DFT results

PtCoFe<sub>6</sub> [P4/mmm], +0.5% equibiaxial strain in (001) | PBEsol | lattice constant a: 4.063 angstrom | lattice parameter c: 5.727 angstrom | ρ<sub>calc</sub>: 10.35 g/cm3 | average distance from each atom to its closest neighbor: 2.464 angstrom | shortest Co–X distance (X in the first shell): 2.442 angstrom | largest Co–ligand distance in the first coordination shell: 2.442 angstrom
SnCuInAg [Pm], -2.4% equibiaxial strain in (001) | PBEsol | lattice constant a: 5.310 angstrom | b-axis lattice constant: 4.095 angstrom | lattice parameter c: 6.972 angstrom | ρ<sub>calc</sub>: 8.872 g/cm3 | average distance from each atom to its closest neighbor: 2.677 angstrom | shortest In–X distance (X in the first shell): 2.717 angstrom
GeSi<sub>6</sub>C<sub>6</sub>Sn [R3m], uniaxial strain ε = -2% along [11-20] | PBE | lattice constant a: 3.220 angstrom | lattice parameter c: 58.24 angstrom | ρ<sub>calc</sub>: 4.167 g/cm3 | average distance from each atom to its closest neighbor: 1.941 angstrom | shortest Si–X distance (X in the first shell): 1.843 angstrom | largest Si–ligand distance in the first coordination shell: 1.960 angstrom
In<sub>2</sub>IrLi [Fm-3m] | PBEsol | lattice constant a: 6.439 angstrom | ρ<sub>calc</sub>: 10.67 g/cm3 | average distance from each atom to its closest neighbor: 2.788 angstrom [lab value: a = 6.464 Å (diffraction)]
Cs2Ag4Cl4IBr [Pm], -0.8% uniaxial strain along [001] | PBEsol | lattice constant a: 7.764 angstrom | b-axis lattice constant: 5.757 angstrom | lattice parameter c: 8.746 angstrom | ρ<sub>calc</sub>: 4.679 g/cm3 | average distance from each atom to its closest neighbor: 2.742 angstrom | shortest Ag–X distance (X in the first shell): 2.553 angstrom
Mo<sub>6</sub>WC<sub>7</sub> [Cm], +2% equibiaxial strain in (100) | PBE | lattice constant a: 7.513 angstrom | b-axis lattice constant: 2.976 angstrom | lattice parameter c: 13.47 angstrom | ρ<sub>calc</sub>: 9.309 g/cm3 | average distance from each atom to its closest neighbor: 2.185 angstrom | shortest W–X distance (X in the first shell): 2.181 angstrom
Co2NiCu [R3m], +0.8% biaxial strain in the (10-10) plane | PBEsol | lattice constant a: 2.453 angstrom | lattice parameter c: 24.45 angstrom | ρ<sub>calc</sub>: 9.322 g/cm3 | average distance from each atom to its closest neighbor: 2.431 angstrom | shortest Ni–X distance (X in the first shell): 2.453 angstrom | largest Ni–ligand distance in the first coordination shell: 2.522 angstrom
delta-MoN [P6<sub>3</sub>mc], uniaxial strain ε = -1% along [0001] | PBE | lattice constant a: 5.764 angstrom | lattice parameter c: 5.616 angstrom | ρ<sub>calc</sub>: 9.042 g/cm3 | average distance from each atom to its closest neighbor: 2.146 angstrom | shortest Mo–X distance (X in the first shell): 2.133 angstrom | largest Mo–ligand distance in the first coordination shell: 2.219 angstrom [lab value: unstrained MoN (hexagonal, P63mc): a = 5.725, c = 5.608 Å (superstructure cell with doubled axes); unstrained MoN (phase not stated): density = 9180 kg/m³]
HfZnH<sub>6</sub> [R-3m], at a pressure of 20 GPa | PBEsol | lattice constant a: 3.179 angstrom | lattice parameter c: 15.62 angstrom | ρ<sub>calc</sub>: 9.105 g/cm3 | average distance from each atom to its closest neighbor: 1.809 angstrom | ⟨d⟩ from the Hf site to its 14 NNs: 2.035 angstrom
YNaF<sub>4</sub> [R-3m], at a pressure of 7.5 GPa | LDA | lattice constant a: 3.763 angstrom | lattice parameter c: 17.19 angstrom | ρ<sub>calc</sub>: 4.439 g/cm3 | average distance from each atom to its closest neighbor: 2.178 angstrom | shortest F–X distance (X in the first shell): 2.091 angstrom | largest F–ligand distance in the first coordination shell: 2.660 angstrom [lab value: YNaF4 (β, fluorite structure, Fm-3m) at ambient pressure: density = 3.87 g/cm³ (298 K)]
ZrHf<sub>2</sub>Si<sub>3</sub>N<sub>8</sub> [P1], -2% equibiaxial strain in (010) | PBEsol | lattice constant a: 5.608 angstrom | b-axis lattice constant: 5.770 angstrom | lattice parameter c: 5.636 angstrom | ρ<sub>calc</sub>: 6.806 g/cm3 | average distance from each atom to its closest neighbor: 1.799 angstrom | shortest Zr–X distance (X in the first shell): 1.978 angstrom
MoNb<sub>2</sub>HfN<sub>4</sub> [Cm], uniaxial strain ε = +1.5% along [001] | PBE | lattice constant a: 12.30 angstrom | b-axis lattice constant: 2.977 angstrom | lattice parameter c: 5.246 angstrom | ρ<sub>calc</sub>: 9.872 g/cm3 | average distance from each atom to its closest neighbor: 2.194 angstrom | shortest Mo–X distance (X in the first shell): 2.161 angstrom